Relaxed structures from a DFT study of 2H-WS2 (P63/mmc) with N on 1% of the S sites (3.7×10²⁰ cm⁻³); bulk layered crystal, periodic array of neutral dopants, at the undoped r2SCAN+rVV10 lattice

They can include metastable forms, forms that only their symmetry keeps from distorting, and reference structures, such as a clean host or a free molecule. Many lattices were held, and may come from another functional.

A doped cell (1 N, 99 S and 50 W atoms), relaxed in r2SCAN+rVV10 on the undoped crystal's lattice:
150
Lattice="0 0 12.4942 7.9262 13.7286 0 -7.9262 13.7286 0" pbc="T T T"
S 0 3.659 1.559
S -1.587 6.407 1.559
S 1.587 6.407 1.559
S -3.173 9.153 1.562
S 0 9.153 1.559
S 3.173 9.153 1.562
S -4.758 11.897 1.563
S -1.587 11.898 1.56
S 1.587 11.898 1.56
S 4.758 11.897 1.563
S -6.341 14.641 1.562
S -3.172 14.643 1.56
S 0 14.644 1.559
S 3.172 14.643 1.56
S 6.341 14.641 1.562
S -4.755 17.389 1.559
S -1.585 17.391 1.56
S 1.585 17.391 1.56
S 4.755 17.389 1.559
S -3.169 20.137 1.562
S 0 20.138 1.563
S 3.169 20.137 1.562
S -1.587 22.88 1.565
S 1.587 22.88 1.565
S 0 25.629 1.565
W 0 1.83 3.127
W -1.585 4.576 3.124
W 1.585 4.576 3.124
W -3.171 7.322 3.127
W 0 7.322 3.124
W 3.171 7.322 3.127
W -4.757 10.068 3.131
W -1.586 10.067 3.126
W 1.586 10.067 3.126
W 4.757 10.068 3.131
W -6.342 12.812 3.131
W -3.172 12.813 3.127
W 0 12.813 3.125
W 3.172 12.813 3.127
W 6.342 12.812 3.131
W -4.756 15.559 3.126
W -1.586 15.559 3.125
W 1.586 15.559 3.125
W 4.756 15.559 3.126
W -3.171 18.305 3.126
W 0 18.306 3.127
W 3.171 18.305 3.126
W -1.585 21.052 3.131
W 1.585 21.052 3.131
W 0 23.796 3.128
S 0 3.662 4.69
S -1.585 6.406 4.69
S 1.585 6.406 4.69
S -3.17 9.152 4.694
S 0 9.152 4.691
S 3.17 9.152 4.694
S -4.756 11.898 4.696
S -1.585 11.898 4.691
S 1.585 11.898 4.691
S 4.756 11.898 4.696
S -6.341 14.644 4.694
S -3.17 14.644 4.691
S 0 14.644 4.69
S 3.17 14.644 4.691
S 6.341 14.644 4.694
S -4.756 17.39 4.691
S -1.586 17.389 4.691
S 1.586 17.389 4.691
S 4.756 17.39 4.691
S -3.171 20.135 4.694
S 0 20.135 4.696
S 3.171 20.135 4.694
S -1.582 22.883 4.698
S 1.582 22.883 4.698
S 0 25.623 4.698
S 0 1.819 7.797
S -1.587 4.575 7.792
S 1.587 4.575 7.792
S -3.18 7.327 7.797
S 0 7.324 7.792
S 3.18 7.327 7.797
S -4.812 10.064 7.817
S -1.595 10.07 7.796
S 1.595 10.07 7.796
S 4.812 10.064 7.817
S -6.372 12.767 7.817
S -3.179 12.808 7.8
S 0 12.813 7.798
S 3.179 12.808 7.8
S 6.372 12.767 7.817
S -4.759 15.55 7.796
S 4.759 15.55 7.796
S -1.585 15.559 7.798
S 1.585 15.559 7.798
S -3.164 18.312 7.796
S 0 18.315 7.8
S 3.164 18.312 7.796
S -1.56 21.101 7.817
S 1.56 21.101 7.817
N 0 23.796 8.371
W 0 3.658 9.356
W -1.588 6.408 9.356
W 1.588 6.408 9.356
W -3.18 9.153 9.363
W 0 9.154 9.356
W 3.18 9.153 9.363
W -4.761 11.895 9.373
W -1.589 11.898 9.362
W 1.589 11.898 9.362
W 4.761 11.895 9.373
W -6.345 14.635 9.363
W -3.172 14.641 9.362
W 0 14.644 9.363
W 3.172 14.641 9.362
W 6.345 14.635 9.363
W -4.754 17.389 9.356
W -1.583 17.393 9.362
W 1.583 17.393 9.362
W 4.754 17.389 9.356
W -3.165 20.143 9.363
W 0 20.142 9.373
W 3.165 20.143 9.363
W -1.502 22.929 9.407
W 1.502 22.929 9.407
W 0 25.531 9.407
S 0 1.831 10.922
S -1.586 4.576 10.92
S 1.586 4.576 10.92
S -3.17 7.322 10.922
S 0 7.322 10.92
S 3.17 7.322 10.922
S -4.761 10.062 10.935
S -1.587 10.066 10.923
S 1.587 10.066 10.923
S 4.761 10.062 10.935
S -6.348 12.812 10.935
S -3.17 12.814 10.932
S 0 12.812 10.927
S 3.17 12.814 10.932
S 6.348 12.812 10.935
S -4.758 15.558 10.923
S -1.586 15.56 10.927
S 1.586 15.56 10.927
S 4.758 15.558 10.923
S -3.171 18.307 10.923
S 0 18.304 10.932
S 3.171 18.307 10.923
S -1.587 21.058 10.935
S 1.587 21.058 10.935
S 0 23.796 11.105
